Compound, Space group, Case, Method, Volume [Å³/atom], experimental value
cristobalite-type BAsO4, I-4, -, PBEsol, 11.6, volume 11.26 Å³/atom (diffraction)
HgCdSeTe, No. 156, -, rSCAN, 32.5, -
delafossite InAgO2, No. 166, under biaxial strain of +1.5% in the (0001) plane, vdW-DF-cx, 15.4, unstrained InAgO2 (R-3m): volume 14.63 Å³/atom (diffraction)
TaCo2Ag, P4/mmm, -, LDA, 12.8, -
3C-SiC, F-43m, at 10 GPa, Tersoff (force field), 9.7, SiC (F-43m) at ambient pressure: volume 10.35 Å³/atom (diffraction)
AlCu2Ru, No. 164, -, r2SCAN, 12.9, -
Rh3Hf, No. 221, -, PET-OMAD-S (machine-learned potential), 14.7, volume 14.96 Å³/atom (diffraction)
AgCl, No. 186, -, WC, 26.2, AgCl (Fm-3m): volume 21.33 Å³/atom (diffraction)
rocksalt HfB, -, -, WC, 13.8, -
zincblende CdTe, No. 216, uniaxial strain ∥ [110]: +0.8%, PBEsol, 34.3, unstrained CdTe (F-43m): volume 34.01 Å³/atom (diffraction)
TiAlC2, No. 166, -, r2SCAN, 9.9, -
Al6P5N, No. 157, -, PET-OMat-S (machine-learned potential), 18.7, -
WGeTi, No. 107, -, SevenNet-l3i5 (machine-learned potential), 15.6, -
wurtzite AlN, No. 186, under biaxial strain of -0.5% in the (10-10) plane, PBE+D4, 10.3, unstrained AlN (P63mc): volume 10.43 Å³/atom (diffraction)
ZnLiP, No. 216, -, PBEsol, 15.3, volume 16.08 Å³/atom (diffraction)
Mo3W, No. 123, -, PBE, 15.8, -
RuTi, No. 166, -, PET-OMAD-S (machine-learned potential), 14.1, RuTi (Pm-3m): volume 14.42 Å³/atom (diffraction)
γ-VH2, No. 225, -, r2SCAN, 6.1, volume 6.49 Å³/atom (diffraction)
Al4P3As, No. 115, -, PBEsol, 21.1, -
MoW2RuC4, No. 25, -, PBE, 10.3, -
Mg2La, No. 227, -, PET-OMAD-S (machine-learned potential), 27.3, volume 28.27 Å³/atom (diffraction)
Rh3Ir, No. 221, -, PBEsol, 13.6, -
half-Heusler FeVSb, -, -, LDA, 15.2, -
ZrHfN2, No. 187, -, PET-OMAD-S (machine-learned potential), 11.5, -
Ta2WN3, P-6m2, -, PET-MAD-S 1.6 (machine-learned potential), 10.5, -
antifluorite Li2O, -, -, LDA, 7.9, volume 8.19 Å³/atom (diffraction)
Heusler AlPd2Hf, No. 225, -, PBEsol, 16.0, -
body-centered cubic Na, -, -, optB88-vdW, 35.6, "volume 37.71 Å³/atom (5 K, diffraction)"
B2 ScAg, Pm-3m, at 5 GPa, r2SCAN, 18.9, ScAg (Pm-3m) at ambient pressure: volume 19.86 Å³/atom (diffraction)
SiGe, No. 187, under biaxial strain of +3.6% in the (0001) plane, PBEsol, 22.5, -
Al2PSb, No. 156, -, r²SCAN+D3(BJ), 24.4, -
HfGeN2, No. 187, -, PBE, 12.7, -